First-principles data

Calculations on a neutral Ni vacancy (site 2 of 2) in NaLaNi₄Si₂ (sodium lanthanum nickel silicide) [No. 187] (32-atom cell, from the pure elements) with LDA (remark: doubtful: it includes the strain energy of another functional's geometry) yield a formation energy of 0.8 eV.
Calculations on HfGeSi4N8 [Pm] with PBEsol yield an average distance from Ge to its 4 nearest neighbors of 1.852 angstrom and an average distance from Hf to its 4 nearest neighbors of 1.982 angstrom.
Calculations on a freestanding sheet of MoAsI [No. 160] (1 layer) with PBE+D3(BJ) yield a theoretical lowest direct band-gap energy E_dir of 0.432 eV.
Calculations on a freestanding sheet of GeBi₂Te₄ [No. 166] (1 layer) with LDA yield a cleaving energy of 0.3 J/m2.
With r2SCAN+D3(BJ), we obtain for ordered Sn₀.₇₅Si₀.₂₅S₀.₂₅Se₁.₇₅ [No. 1] (remark: doubtful) a mh* (harmonic average over directions) of 0.651 m_e.
With PBE, we obtain for a neutral Cu vacancy (12-fold site) in AgCu4Al5 [C2/m] (30-atom cell, from the pure elements) a formation energy of 0.6 eV.
Calculations on intermetallic Ni₂CuIn [No. 187] with PET-OMat-S (machine-learned potential) yield an isotropic shear modulus μ (Hill approximation) of 41.45 GPa, a VRH-averaged elastic modulus E of 111.1 GPa, a c11 of 175.1 GPa, a c12 of 99.34 GPa, a c13 of 70.10 GPa and a c33 of 216.6 GPa.
Calculations on a (100) slab of marcasite-type ruthenium diarsenide (10.9 Å film) with PBE yield a surface energy γ of 1.9 J/m2.
Calculations on a freestanding sheet of MoSTe [No. 8] (1 layer) with HSE06@PBE yield a theoretical VBM–CBM gap of 1.8 eV.
Calculations on a substitutional Sb impurity at the S site in a sheet of HfS₂ (hafnium disulfide) (12.5% Sb) with PBEsol (remark: doubtful) yield a WF of 5.7 eV.
With PBE, we obtain for Fe2Ni2AuCu [Pm] an average DOS within approximately ±0.4 eV of the Fermi level of 0.886 states/eV per atom, a spin polarization ratio near the Fermi energy of -57.98 % and a largest local spin magnetic moment μ_spin of 2.692 μB.
With SCAN, we obtain for a substitutional P impurity at the N site (next to 3 Hf and 3 Zr) in HfZr₂CN₂ [No. 156] (1 in 8) an average DOS within approximately ±0.4 eV of the Fermi level of 0.286 states/eV per atom.
Calculations on a (001) slab of AlPO₄ (aluminum phosphate) [No. 4] (13.5 Å film) with PBE yield an ionization energy of 7.8 eV.
Calculations on intermetallic MnCuInAl [No. 99] with PBE yield a volume of 15 A^3/atom.
Calculations on In2AlAs2Sb [P3m1] with PBE+D3(BJ) yield a formation energy per atom of -0.1 eV/atom.
Calculations on a (110) slab of cubic diamond (carbon) (11.4 Å film, hydrogen-capped) with PBE yield a γ (relative to bulk and molecular H₂) of -0.815 J/m2.
With HSE06, we obtain for a (100) slab of ordered In₀.₄Al₀.₆P [No. 44] (4.0 Å film) a theoretical lowest direct band-gap energy E_dir of 2.738 eV.
With PBE, we obtain for C substituting for N (next to 4 Nb and 2 Ta) in TaNbN2 [Pmm2] (6.25% C) (remark: doubtful) an average DOS within approximately ±0.4 eV of the Fermi level of 0.170 states/eV per atom.
With r²SCAN, we obtain for rock salt calcium sulfide an isotropic shear modulus μ (Hill approximation) of 43.93 GPa, a VRH-averaged elastic modulus E of 106.3 GPa, a c11 of 136.9 GPa, a c12 of 23.02 GPa, a c44 of 36.89 GPa and a VRH Poisson's ratio of 0.210.
With PBE, we obtain for a freestanding sheet of HfTeSe (remark: doubtful: the cell and its end members may not have kept one structure) an enthalpy of mixing from the two-dimensional end members HfSe₂ and HfTe₂ of the same structure type of 7.973 meV per atom.
Calculations on the (001) surface of moganite (SiO2) [C2/c] (13.7 Å film) with BKS (force field) (remark: doubtful) yield a surface energy γ of 3.1 J/m2. In the lab, SiO2 (amorphous) shows a mean surface energy of 0.26 J/m² (siloxane (Si-O-Si) surface).
Calculations on a (110) slab of B2 VFe (6.1 Å film) with PBE yield an average DOS within approximately ±0.2 eV of the Fermi level of 1.023 states/eV per atom.
Calculations on HfSn₃S₈ (hafnium tin sulfide) [No. 12] with PBE yield a theoretical lowest direct band-gap energy E_dir of 0.997 eV.
Calculations on a substitutional N impurity at the C site in Zr₂AlC MAX phase (1 in 8) with PBEsol yield a ΔE_sub of -2.3 eV.
With PBEsol, we obtain for a substitutional Ti impurity at the Cr site in LiCrS₂ (lithium chromium sulfide) [No. 12] (1 in 8) a unit-cell edge length a of 5.825 angstrom, a lattice constant b of 3.425 angstrom, a c-axis length of 5.985 angstrom, an average bond length at the dopant site (6 nearest neighbors) of 2.429 angstrom and a ΔV_atom/V_atom of 0.078 %.
Calculations on the (110) surface of CSi4 [C2/m] (9.5 Å film) with PBE yield an average distance from each atom to its closest neighbor of 2.118 angstrom, a distance between the top and bottom atomic planes of the slab of 9.295 angstrom and a shortest interatomic distance d_min of 1.351 angstrom.
Calculations on a neutral Mg vacancy in MgCl₂ (magnesium chloride) [No. 136] (under -1% of biaxial strain in the (001) plane, 24-atom cell, Mg-rich) with PW91 (remark: doubtful: it includes the strain energy of another functional's geometry) yield a formation energy of 7.5 eV.
Calculations on a (112̄0) slab of BeMgO₂ (beryllium magnesium oxide) [No. 156] (7.6 Å film) with PBEsol yield an EA of 2.0 eV.
Calculations on ordered Al₀.₂₅Ga₀.₇₅N [No. 38] with PBE yield a formation energy per atom of -0.6 eV/atom.
With PBE+D3(BJ), we obtain for a freestanding sheet of PbMnCl₂I₂ [No. 10] (1 layer) a largest local spin magnetic moment μ_spin of 4.433 μB.
With PBE0+D3(BJ)-ATM, we obtain for BiSbTeSe2 [R3m] a theoretical VBM–CBM gap of 0.9 eV. As measured, BiSbTeSe2 (alloy, R-3m) has a band gap of 0.16 eV (300 K, onset of infrared transmittance).
With PBEsol, we obtain for ordered Ge₀.₅Si₀.₅O₂ [No. 4] a shortest interatomic distance d_min of 1.619 angstrom.